First-principles data

compound, symmetry, system, theory, result, experiment
Al₂RhTi, "P3m1, No. 156", in the unit cell of TiAgAl₂, PW91, calculated band gap 0.00 eV, -
ordered Sn₀.₂₅Si₀.₇₅, "P3m1, No. 156", -0.8% biaxial strain parallel to (0001), vdW-DF-cx, average volume per atom 23.6 Å³/atom, -
AgAl₃, "I4/mmm, No. 139", -, DFT-PBEsol, room-temperature resistivity 6.4 μΩ cm, -
layered LiCoO2, R-3m, at 3 GPa, DFT-PBEsol, "lowest zone-centre optic mode frequency (negative when imaginary) 259.3 cm-1; κl,avg (300 K) 32.82 W/m-K; phonon thermal conductivity κph in the plane normal to c at 300 K 44.83 W/m-K; lattice contribution to the c-axis thermal conductivity at 300 K 8.800 W/m-K; orientation-averaged phonon thermal conductivity at 300 K for isotopically pure material 33.43 W/m-K", "LiCoO2 (R-3m) at ambient pressure: thermal conductivity 4 W/(m K) (polycrystal, 280 K, steady-state)"